Y2PtTe2 (yttrium platinum telluride) (Pnma, No. 62) was studied in r2SCAN+rVV10, where its modulus of rigidity equals 26 GPa and its modulus of elasticity equals 70 GPa.
intermetallic Pd4GaAl4 (P-4c2, No. 116) was studied in r2SCAN meta-GGA, where its cell volume per atom equals 16.6 Å³ per atom.
Within r2SCAN+rVV10, CdI2 (P42/nmc) is found to have a cell volume per atom of 40.6 Å³ per atom. Measurements on CdI2 (P3m1) find a volume of 35.47 Å³/atom (diffraction).
SnTe (R3m) (elements: metals) was studied in r2SCAN+rVV10, where its lowest formation energy of an A_B + B_A antisite defect pair equals 1.58 eV.